Calculated properties

tetragonal ordered In0.8Al0.2N in #119 | GFN1-xTB (tight binding) | lowest ω_opt(Γ) (< 0 if imaginary): 55.87 cm-1
NaZnIrH6 in F-43m | MACE-MPA-0 (machine-learned potential) | elastic modulus C11: 96.36 GPa | elastic modulus C12: 49.57 GPa | elastic modulus C44: -1.63 GPa
rhombohedral Ag3AuTeSe in #146, -0.8% isotropic strain within the (0001) plane | HSE06 | calculated smallest direct gap: 1.399 eV | strain energy E_s: 0.724 meV per atom | ⟨σ_∥⟩ (tension positive): -0.623 GPa
tetragonal Zr2As (zirconium arsenide) in #139, external pressure of 16 GPa | r2SCAN | cell parameter a: 3.809 Å | c-axis length: 14.75 Å | mass density: 7.990 g/cm3 | mean nearest-neighbour distance: 2.687 Å | minimum distance from As to its nearest neighbors: 2.684 Å | d_max from As to its first coordination shell: 2.796 Å
HfSe in P63/mmc, on the lattice of TiSe | HISS | electronic density of states near the Fermi level (within about 0.2 eV): 0.253 states/eV per atom | Fermi-surface average of v_F: 5.146 10⁵ m/s
cubic tin(IV) sulfide (SnS2) in #227, uniaxially strained by -3.6% along [001], zero transverse strain | HSE06 (remark: without LO-TO splitting) | highest-frequency Γ mode without LO–TO splitting: 337 cm-1; vs observed: unstrained SnS2 (P-3m1): highest zone-centre phonon 339 cm⁻¹ (single crystal, room-temperature far-infrared reflectivity)
orthorhombic HfScCoNi intermetallic in #38 | PBEsol | calculated bandgap energy: 0.00 eV
rocksalt gallium(II) telluride in #225 | SCAN | volume: 24.7 Å3/atom; vs observed: GaTe (C2/m): volume 29.94 Å³/atom (diffraction)
trigonal Ga3AlN3As in #156, +2.4% [1-100]/[11-20] shear strain | r2SCAN | lowest ω_opt(Γ) (< 0 if imaginary): 62.74 cm-1
rhodium metal (Rh) | HSE06 | calculated bandgap energy: 0.00 eV; vs observed: band gap 0 eV (a metal, no gap)
rhombohedral YNi2Zn intermetallic in #166 | r2SCAN | ab-plane ρ × λ: 9.062 10⁻¹⁶ Ω m² | ρ_0λ along c: 21.27 10⁻¹⁶ Ω m²
orthorhombic AuC2N3 in #63 | SOGGA | electron effective mass: 0.30 m_0